Computed values

In₃La (No. 221) / SCAN / theoretical Eg 0.00 eV; vs lab value: band gap 0 eV (AuCu3 type, a metal, no gap)
Li₂NbO₆Ta (No. 5), biaxial ε∥ = +1.5%, (001) plane / HSE06@PBE / theoretical Eg 5.74 eV
rhombohedral lithium niobate (No. 161), -2% [11̄00] uniaxial strain / DFT (r2SCAN) / theoretical Eg 3.99 eV; vs lab value: unstrained LiNbO3 (R3c): optical gap 3.7 eV (single crystal)
Ba3In2O6 (I4/mmm) / optB86b-vdW / theoretical Eg 0.95 eV; vs lab value: band gap 2.8 eV (tetragonal, powder)
C₂TaTi (No. 160) / DFT (LDA) / theoretical Eg 0.00 eV
ordered VS₁.₅Te₀.₅ (No. 156), using the Mo₂S₃Te cell parameters / optB88-vdW / theoretical Eg 0.00 eV
FeSTe (No. 14), ε = +2% along [010], all other strain components zero / DFT-PBEsol / theoretical Eg 0.00 eV
ordered Si₀.₁₂₅Ge₀.₈₇₅ (No. 38) / WC / theoretical Eg 0.00 eV
SnSi2O6 (C222), at 3 GPa / GLLB-SC / theoretical Eg 6.50 eV
RbLiSO₄ (lithium rubidium sulfate) (No. 173) / HSE06@PBE / theoretical Eg 7.07 eV
CdP₂O₆ (cadmium metaphosphate) (No. 15), using the ZnP₂O₆ cell parameters / DFT-PBEsol / theoretical Eg 4.38 eV
AlGaInSb₃ (No. 156), +2.4% [112̄0] uniaxial strain / DFT (r2SCAN) (remark: doubtful: the gap is so narrow that the bands may be crossed or inverted) / theoretical Eg 0.10 eV